| Compound | Space group | Case | Functional | Remark | Hole eff. mass (directional harmonic avg.) [m_e] | experimental value |
|---|---|---|---|---|---|---|
| marcasite-type FeSe2 | - | - | MS2 | - | 0.648 | - |
| AsI3 | R-3 | at 2 GPa | DFT (LDA) | - | 0.646 | - |
| Sr3SO6 | - | sheet | DFT-PBEsol | doubtful | 1.427 | - |
| Pb4SSe2Te | C2/m | - | DFT-PBE | doubtful | 0.117 | - |
| KGeI3 | R3m | - | DFT (LDA) | doubtful: the gap is so narrow that the bands may be inverted | 0.035 | - |
| Ag2CO3 | P2_1/m | - | GLLB-SC | doubtful | 1.250 | - |
| 3R-WS2 | - | - | GFN1-xTB (tight binding) | - | 0.600 | WS2 (single-layer 2H, P63/mmc): hole mass = 0.45 m_e (monolayer, doped, 85 K, ARPES) |
| double perovskite Cs2AgInBr6 | - | - | PBE+D3 | doubtful: the gap is so narrow that the bands may be inverted | 0.513 | - |